Simulation summary

When ScRh3Si7 in No. 167 is calculated with DFT (r2SCAN), the volume is 14.6 Å³/atom. Measurements on it find a volume of 14.56 Å³/atom (diffraction).

When LiSrNiF6 in C2/c is calculated with DFT (r2SCAN), the mean voltage of taking out all its Li is 5.11 V.

When rock-salt RbI in Fm-3m is calculated with hybrid DFT (HSE06), the theoretical least direct gap is 4.93 eV. Measurements on it find a band gap of 6.1 eV (rocksalt).

When KLaSiS4 in No. 4 is calculated with DFT (r2SCAN), the volume is 26.3 Å³/atom.

When NaYMo2O8 (sodium yttrium double molybdate) in No. 89 is calculated with DFT (r2SCAN), the formation energy is -2.58 eV/atom.

When BaPbCu4O6 in No. 20 is calculated with DFT (r2SCAN), the formation energy is -1.18 eV/atom.

We ran hybrid DFT (HSE06) on HBrO3 in Cc and found that its theoretical least direct gap is 5.00 eV.

We ran DFT (PBEsol) on V4WO13 in No. 25 and found that its net magnetic moment is 0.00 μB/atom.

We ran DFT (r2SCAN) on YCoB4 in Cmmm and found that its volume is 9.5 Å³/atom.

When TiMoNi2B2 in No. 31 is calculated with the learned potential PET-OMATPES, at its own relaxed structure and not DFT's, the volume, as a learned potential alone relaxes it is 10.20 Å³ per atom, the formation energy, as a learned potential alone relaxes it is -0.591 eV per atom and the energy above rivals, as a learned potential alone relaxes it is 45 meV per atom.

When RbMgSb in No. 129 is calculated with r2SCAN+rVV10, the formation energy is -0.73 eV/atom.

We ran DFT (r2SCAN) on KPbVO4 in No. 164 and found that its theoretical least direct gap is 3.30 eV.

We ran r2SCAN+rVV10 on NaMg3InTe5 in No. 20 and found that its formation energy is -0.88 eV/atom.

When URuSb2 in No. 129 is calculated with DFT (r2SCAN), the largest atomic moment is 2.30 μB, the magnetisation is 0.00 T, the size of the spin polarisation at Fermi level is 0.0 % and the lead of parallel spins over the best other order is -51 meV per magnetic atom.

We ran DFT (r2SCAN) on NaPrMn2O6 in No. 31 and found that its volume is 10.4 Å³/atom.

When K2Te2O7 in Imma is calculated with DFT (r2SCAN), the formation energy is -1.36 eV/atom.